First-principles data

wurtzite AlAs (P63mc), (10-10) surface, 17.4 Å film by GGA-PBEsol -> electron affinity 3.88 eV; vs lab value: AlAs (zincblende, F-43m): electron affinity = 3.5 eV (298 K)
Pb, (0001)-oriented film, thickness of about 12 Å, with substitution of the outermost Pb by Ge by GGA-PBEsol -> density of states within about 0.2 eV of the Fermi level 0.468 states/eV per atom
ScAl2Ga3As6 (P31m) by GFN1-xTB (tight binding) -> highest zone-centre vibration of the computed cell 380.7 cm⁻¹
trigonal CsSbP₂O₈ (P3̄, no. 147), N substitutional on O (NO) (4-fold site), 12.5% N-doped by r2SCAN+D3(BJ) -> calculated widest gap near the Fermi level 2.602 eV, calculated gap between filled and empty levels 0.000 eV
triclinic AuGaGeTeSe₃ (P1, no. 1) by MACE-MPA-0 (machine-learned potential) -> formation energy -0.29 eV/atom
rhombohedral InBPSb (R3m, no. 160), neutral vacant In site (VIn), calculated in a cell of 28 atoms by r²SCAN -> mean outward shift of the defect site's first shell of neighbours -0.302 Å, largest shift of a host atom 0.333 Å
trigonal TaWMoP₃ (112̄0) surface (P3m1, no. 156), 4.8 Å thick by r²SCAN -> work function 4.57 eV
trigonal CrMn₃Te₄ (P3̄m1, no. 164) by GGA-PBEsol (remark: not the ground state) -> lattice constant a 4.095 Å, lattice constant c 11.44 Å, density 7.269 g/cm³, mean distance to the nearest neighbour 2.754 Å, shortest distance between two atoms 2.748 Å
epsilon-InSe (P-6m2), sheet, 1 layer by PBE+D3(BJ) -> formation energy -0.42 eV/atom
rhombohedral PbSnSeTe (R3m, no. 160), In substitutional on Sn (InSn), 1/7 substitution by r²SCAN (remark: doubtful: the cells may differ in a second way, such as a distortion that only some of them made, so their differences needn't come from the stated change) -> calculated widest gap near the Fermi level 0.270 eV
Al2SeS (R3m), sheet, 3 layers by DFT-LDA (remark: doubtful) -> electron affinity 4.46 eV
trigonal Ga₆N₃P₂As (P3m1, no. 156) by GGA-PBEsol -> formation energy -0.21 eV/atom
hexagonal Ta5Si3 (P63/mcm), neutral Ta vacancy (8-fold site), 32-atom cell by r²SCAN -> density of states within about 0.4 eV of the Fermi level 0.605 states/eV per atom
Ti2Al2CN (Imm2) by GGA-PBEsol -> lattice constant a 4.050 Å, lattice constant b 4.156 Å, lattice constant c 8.687 Å, density 3.991 g/cm³, mean distance to the nearest neighbour 2.036 Å, shortest distance between two atoms 2.026 Å
2H-MoTe₂ (P6₃/mmc, no. 194), 2D slab, 4-layer stack by r2SCAN+rVV10 -> cleavage energy 0.38 J/m2
Sc3In2N5 (C2/m) by r²SCAN -> formation energy -1.28 eV/atom
ZrSnSe2S2, sheet by PET-MAD-S 1.6 (machine-learned potential) -> energy of mixing from ZrSnSe4 and ZrSnS4 as such sheets 17.30 meV/atom
C54 TiSi2 (Fddd) by PW91 -> density of states within about 0.2 eV of the Fermi level 0.364 states/eV per atom
orthorhombic AgNO₂ (Imm2, no. 44), 2D slab, 1-layer-thick film by r2SCAN+D3(BJ) -> cleavage energy 0.59 J/m2
rhombohedral MnSnCl₆ (R3, no. 146) by rev-vdW-DF2 -> formation energy -1.13 eV/atom
Mo by optB86b-vdW -> density of states within about 0.4 eV of the Fermi level 0.654 states/eV per atom, Drude plasma energy (mean over directions) 8.748 eV, resistivity times mean free path, ρλ (mean over directions) 5.907 10⁻¹⁶ Ω m²; vs lab value: plasma energy = 7.46 eV (by Drude fit to optical constants); Mo (Im-3m): product of resistivity and mean free path = 6.2 10⁻¹⁶ Ω m² (film, 295 K, by Fuchs' model, Fuchs-Sondheimer fit of resistivity against thickness)
low cristobalite (SiO₂), Sb substitutional on Si (SbSi), 1/8 substitution by PBE0@PBE -> calculated widest gap near the Fermi level 3.225 eV, calculated gap between filled and empty levels 2.658 eV, net spin moment of the cell 1 μB, largest spin moment on one atom 0.192 μB; vs lab value: undoped SiO2 (amorphous): band gap = 8.9 eV (approximate)
HfZrTi2Nb2N6 (C2) by PET-OMAD-S (machine-learned potential) -> volume 10.5 Å³/atom
TiCrSb₂, (101̄0)-oriented film, thickness of about 14 Å, with substitution of the outermost Sb by Bi by DFT-LDA -> work function 4.79 eV